Computed values

Calculations on monoclinic LiFe(CO₃)(SO₄) (P2₁) with r2SCAN+U yield a volume of 14 Å³/atom.

With DFT-r2SCAN, we obtain for monoclinic MnGa₂Se₂S₂ (C2) a volume of 24 Å³/atom.

With r2SCAN+U, we obtain for monoclinic Mn₂V₃O₈ (C2/m) a volume of 11 Å³/atom.

Calculations on HfNbCu2Sn4 (P4mm) with DFT-r2SCAN yield a volume of 19 Å³/atom.

With DFT-r2SCAN, we obtain for tetragonal Ni₁₄GaGe (P4/mmm) a volume of 11 Å³/atom.

With r2SCAN+U, we obtain for sillenite Bi₂₅FeO₄₀ (P23) a volume of 16 Å³/atom.

With DFT-r2SCAN, we obtain for monoclinic Na₂ZnGe₂S₆ (Cc) a volume of 23 Å³/atom. As measured, it has a volume of 22.68 Å³/atom (293 K, diffraction).

With r2SCAN+rVV10, we obtain for monoclinic C₁₀H₁₈Cl₂N₂O₄Zn (C2/c) a volume of 9 Å³/atom.

With r2SCAN+U, we obtain for hexagonal Mn₃SbO₈ (P6₃mc) a volume of 11 Å³/atom.

With r2SCAN+rVV10, we obtain for monoclinic Cs₄ZnO₃ (P2₁/c) a volume of 26 Å³/atom.

With DFT-r2SCAN, we obtain for tetragonal Ca₅GaSi₂ (I4/mcm) a volume of 28 Å³/atom.

With r2SCAN+rVV10, we obtain for rhombohedral Na₃Bi₃US₈ (R3̄m) a volume of 25 Å³/atom.

With DFT-r2SCAN, we obtain for Sr4In5Ge2 (P2/m) a volume of 31 Å³/atom.

Calculations on MgIr4Ga3 (R-3m) with DFT-r2SCAN yield a volume of 14 Å³/atom.

Calculations on orthorhombic Ag₃GaAl₂ (Pmmn) with DFT-r2SCAN yield a volume of 17 Å³/atom.

Calculations on Cu5Zn (C2/m) with DFT-r2SCAN yield a volume of 12 Å³/atom.

Calculations on monoclinic SrGaH₄I (C2/m) with DFT-r2SCAN yield a volume of 19 Å³/atom.

With DFT-r2SCAN, we obtain for orthorhombic Nb₆PtC₄ (Cmcm) a volume of 13 Å³/atom.

Calculations on orthorhombic KOsSbO₆ (Imma) with DFT-r2SCAN yield a volume of 15 Å³/atom.

Calculations on monoclinic NaBaMoN₃ (C2/c) with DFT-r2SCAN yield a volume of 15 Å³/atom.

With DFT-r2SCAN, we obtain for monoclinic Pr₂B₅ (C2/c) a volume of 14 Å³/atom. As measured, Pr2B5 (C2/c) has a volume of 13.57 Å³/atom (diffraction).

Calculations on orthorhombic (H₃O)LiSO₄ (Pna2₁) with DFT-r2SCAN yield a volume of 10 Å³/atom.

With DFT-r2SCAN, we obtain for tetragonal CaHg₄F₁₀ (I4/m) a volume of 14 Å³/atom.

With r2SCAN+rVV10, we obtain for monoclinic C₁₆H₁₄BrNO₄ (P2₁) a volume of 9 Å³/atom.

With r2SCAN+rVV10, we obtain for monoclinic C₁₂H₁₆N₄O₆S (P2₁) a volume of 9 Å³/atom.

Calculations on orthorhombic Sc₂ZrPt (Cmcm) with DFT-r2SCAN yield a volume of 22 Å³/atom.

With DFT-r2SCAN, we obtain for rhombohedral Y₃MgNi₈ (R3m) a volume of 15 Å³/atom.

Calculations on monoclinic Ba₂Ti₃Se₈ (C2/m) with r2SCAN+rVV10 yield a volume of 28 Å³/atom.

With DFT-r2SCAN, we obtain for Mn4SnS8 (R-3m) a volume of 21 Å³/atom.

Calculations on Y4RhGa3 (Pmm2) with DFT-r2SCAN yield a volume of 23 Å³/atom.

Calculations on tetragonal C₂₈H₃₂ClCuN₈S₄ (I4̄) with r2SCAN+rVV10 yield a volume of 11 Å³/atom.

Calculations on Sc2Co2Ni15 (R-3m) with DFT-r2SCAN yield a volume of 12 Å³/atom.